First-principles data

| formula | symmetry | theory | remark | ω_max(Γ) [cm-1] | expt. |
|---|---|---|---|---|---|
| CeHf7O16 | P1 | HSE06 | without LO-TO splitting | 735 | - |
| 15R-ZnS | R3m | r²SCANh | without LO-TO splitting | 345 | ZnS (F-43m): highest zone-centre phonon = 277 cm⁻¹ (Raman scattering at room temperature) |
| IrB | #216 | HSE06+D3 | without LO-TO splitting | 651 | - |
| Na2NiTiO4 | P2/c | r²SCAN+U | without LO-TO splitting | 652 | - |
| NiV2O6 | #14 | r²SCAN+U | without LO-TO splitting | 905 | - |
| Hf3Ti7O20 | P21/c | HSE06 | without LO-TO splitting | 823 | - |
| LiAl4O5(OH)3 | #160 | r²SCAN | without LO-TO splitting | 2359 | - |
| Tl2CdTe2 | #72 | r²SCANh | without LO-TO splitting | 151 | - |
| Ga3BN4 | #8 | HSE06 | without LO-TO splitting | 843 | - |
| Gd2AlSbO7 | #74 | r²SCAN | without LO-TO splitting | 770 | - |
| MgBeGeSiN4 | #7 | r²SCAN | without LO-TO splitting | 910 | - |
| CdGaAlSiAs4 | #82 | r²SCANh | without LO-TO splitting | 403 | - |